Computed values

According to GGA-PBEsol, CuAuGe2 (P-3m1, #164) has an E_form of 0.0 eV per atom.
According to GGA-PBEsol, Al2AsSb (P-4m2, #115) (remark: without LO-TO splitting) has a top zone-centre optical mode of 356 cm^-1.
According to PET-OMAD-S (machine-learned potential), Pb3CaSe4 (Pm-3m, #221) has a bulk modulus B0 of 48 GPa.
At the r2SCAN meta-GGA level, hexagonal MoP shows a V/N of 14 Å^3/atom. In experiments on MoP (P-6m2), the volume is 14.35 Å³/atom (diffraction).